Simulation summary

CsK₂Cr₃Te₆ (C2/m, no. 12) (in the ferromagnetic phase) was studied in mBJ, where its highest spin moment of any atom equals 2.965 μ_B.
Within PBE+U, pyrochlore Gd₂Mn₂O₇ is found to have a highest spin moment of any atom of 6.840 μ_B.
gamma-MnS (P63mc) (at 4.5 GPa) was studied in mBEEF (remark: not the ground state), where its highest spin moment of any atom equals 4.456 μ_B. In the lab, MnS (wurtzite, P63mc) at ambient pressure shows an ordered moment of 5 μB (for Mn).
Within MN15, C14H16Cu2N8S4 (P-1) is found to have a highest spin moment of any atom of 0.497 μ_B.
Within r2SCAN+SOC, beta-manganese pyrovanadate (C2/m, no. 12) (ε_biax = -2.4% in the (001) plane, all other strains zero) is found to have a highest spin moment of any atom of 4.428 μ_B and a maximum absolute local orbital moment of 0.003 μ_B. When unstrained Mn2V2O7 (alpha, triclinic, P-1) is measured, the ordered moment is 5.19 μB (single crystal, for Mn, 4 K, single-crystal neutron diffraction refinement).
Mn₃AsCl₂Br (Pm, no. 6) was studied in hybrid DFT (HSE06), where its highest spin moment of any atom equals 4.544 μ_B.
Within r2SCAN+rVV10, KMn₂Cl₇ (Cmmm, no. 65) (remark: not the ground state) is found to have a highest spin moment of any atom of 3.717 μ_B.
Within hybrid DFT (HSE06), α-TiCl3 (R-3) (on the lattice of VCl3) is found to have a highest spin moment of any atom of 0.887 μ_B.